We ran MACE-MPA-0 (machine-learned potential) on cubic Fe4ZrMg [F-43m, #216] (remark: without LO-TO splitting) and found that its top optical phonon is 261 cm-1. We ran MACE-MPA-0 (machine-learned potential) on hexagonal AlNbTi [P63/mmc, #194] ([11-20], [1-100] shear strain component = +2.4%) (remark: without LO-TO splitting) and found that its top optical phonon is 351 cm-1. When Na2TaNb5O16 [P1] is calculated with SevenNet-0 (machine-learned potential) (remark: without LO-TO splitting), the top optical phonon is 859 cm-1. When hexagonal CaTe [P63/mmc, #194] (pressure 1.5 GPa, wurtzite (B4) input structure) is calculated with DFT (PBEsol) (remark: without LO-TO splitting), the top optical phonon is 195 cm-1. We ran HSE06 hybrid DFT on hexagonal LaBa [P-6m2, #187] (remark: without LO-TO splitting) and found that its top optical phonon is 88 cm-1. We ran r2SCAN meta-GGA on tetragonal ordered Sn0.5Si0.5P [I-42d, #122] (constrained to the ZnSiP2 lattice) (remark: without LO-TO splitting) and found that its top optical phonon is 574 cm-1. We ran r2SCAN meta-GGA on monoclinic Ta2ScLaO8 [C2, #5] (constrained to the LaLuTa2O8 lattice) (remark: without LO-TO splitting) and found that its top optical phonon is 785 cm-1. We ran DFT (PBEsol) on AlNbO4 [I-4m2] (+2% biaxial strain in the (001) plane) (remark: without LO-TO splitting) and found that its top optical phonon is 645 cm-1. We ran HISS on CdLaYAl [F-43m] (remark: without LO-TO splitting) and found that its top optical phonon is 208 cm-1. When tetragonal ordered K1.5Na0.5S [P-4m2, #115] is calculated with SevenNet-0 (machine-learned potential) (remark: without LO-TO splitting), the top optical phonon is 184 cm-1. When ZrPtSn [P-62m] is calculated with r2SCAN meta-GGA (remark: without LO-TO splitting), the top optical phonon is 202 cm-1. We ran HSE06 hybrid DFT on monoclinic LaHS2 [P21/m, #11] ([100] axis strained by -3%, remaining dimensions unchanged) (remark: without LO-TO splitting) and found that its top optical phonon is 2710 cm-1. We ran HSE06 hybrid DFT on Mg2Sc2Ni [I4/mmm] (remark: without LO-TO splitting) and found that its top optical phonon is 282 cm-1. We ran DFT (PBEsol) on monoclinic Al4GeO8 [C2/m, #12] ([100] axis strained by +2%, remaining dimensions unchanged) (remark: without LO-TO splitting) and found that its top optical phonon is 865 cm-1. We ran r2SCAN meta-GGA on trigonal SnPb5S4Se2 [P-3m1, #164] (under biaxial strain of +2.4% in the (11-20) plane) (remark: without LO-TO splitting) and found that its top optical phonon is 223 cm-1. We ran r²SCAN+D3(BJ) on rhombohedral ordered LaGa0.5Al0.5 [R3m, #160] (remark: without LO-TO splitting) and found that its top optical phonon is 287 cm-1. We ran MACE-MPA-0+D3(BJ) (machine-learned potential) on monoclinic C2BiO3 [C2/m, #12] (under biaxial strain of -1.6% in the (100) plane) (remark: without LO-TO splitting) and found that its top optical phonon is 1757 cm-1. When tetragonal In2CuAsSe2 [I-4m2, #119] is calculated with r2SCAN meta-GGA (remark: without LO-TO splitting), the top optical phonon is 221 cm-1. We ran r2SCAN meta-GGA on rhombohedral HgPdF6 [R-3, #148] (remark: without LO-TO splitting) and found that its top optical phonon is 571 cm-1. When monoclinic TiCs2F4Cl2 [C2/m, #12] (pressurized to 3 GPa) is calculated with HISS (remark: without LO-TO splitting), the top optical phonon is 605 cm-1. We ran HSEsol on orthorhombic CrV2Nb3 [Cmmm, #65] (remark: without LO-TO splitting) and found that its top optical phonon is 288 cm-1. We ran DFT (PBEsol) on L12 Al3Ti (under biaxial strain of +1% in the (001) plane) (remark: without LO-TO splitting) and found that its top optical phonon is 348 cm-1. When beta-Si3N4 [P63/m, #176] (uniaxially strained by -2.25% along [11-20]) is calculated with DFT (PBEsol) (remark: without LO-TO splitting), the top optical phonon is 1050 cm-1. As measured, unstrained Si3N4 (P63/m) has a highest zone-centre phonon of 1047 cm⁻¹ (Raman). When cubic NbO [Pm-3m, #221] (under biaxial strain of +1% in the (110) plane) is calculated with SevenNet-0 (machine-learned potential) (remark: without LO-TO splitting), the top optical phonon is 376 cm-1. We ran r2SCAN meta-GGA on tetragonal HgRb2GeSe4 [I-42m, #121] (under biaxial strain of -1% in the (100) plane) (remark: without LO-TO splitting) and found that its top optical phonon is 269 cm-1. When YBr3 [C2/m] is calculated with rVV10 (remark: without LO-TO splitting), the top optical phonon is 211 cm-1. We ran DFT (PBEsol) on BaSr2SnN [P4/mmm] (remark: without LO-TO splitting) and found that its top optical phonon is 214 cm-1. When CuHg2ScTe4 [Cm] is calculated with MACE-MPA-0 (machine-learned potential) (remark: without LO-TO splitting), the top optical phonon is 213 cm-1. When rhombohedral Bi2PdBaO6 [R3, #146] is calculated with r²SCAN+D3(BJ)-ATM (remark: without LO-TO splitting), the top optical phonon is 642 cm-1. When triclinic H3BOF4 [P-1, #2] (pressurized to 6 GPa) is calculated with rVV10 (remark: without LO-TO splitting), the top optical phonon is 3169 cm-1. We ran r²SCAN+D3(BJ) on trigonal Ti3S3SeTe2 [P31m, #157] (remark: without LO-TO splitting) and found that its top optical phonon is 360 cm-1. When Cd2Hg3STe4 [Cm] (-1.6% uniaxial strain along [010]) is calculated with Stillinger-Weber (force field) (remark: without LO-TO splitting), the top optical phonon is 331 cm-1.